compound  symmetry  case  theory  theoretical smallest direct gap [eV]  experiment
Cu2InGaTe2Se2  P1  -  HSE06  1.110  -
RbLaO2  R-3m, No. 166  -  LDA  3.275  -
SrCdBiF  P4/nmm  -2% uniaxial strain along [110]  DSH  1.051  -
barium hexafluoroplumbate  R-3m, No. 166  -  TM  3.037  -
ScHf2NbO8  I-4, No. 82  -  MVS  4.139  -
1T-hafnium diselenide  P-3m1, No. 164  -1.5% uniaxial strain along [11-20], other dimensions held  HSE06+D3(BJ)  2.085  unstrained HfSe2 (1T, P-3m1): smallest direct gap = 2.02 eV (reflectivity)
CdMg3SeTe3  R3m, No. 160  at 2 GPa  revPBE0  2.960  -
Bi2STeF2  P3m1, No. 156  -  DD-RSH-CAM  2.162  -
Ba2Mg2SeS3  Pmm2, No. 25  +2% uniaxial strain along [001], other dimensions held  DD-r2SCANH  3.783  -
YLuV2Se8  I-4, No. 82  +1.5% biaxial strain in the (001) plane, other dimensions held  r2SCAN  0.345  -
Al2SbBi  P-4m2  -  r2SCAN  0.975  -
Ga2B3P5  Imm2  -  TASK  0.704  -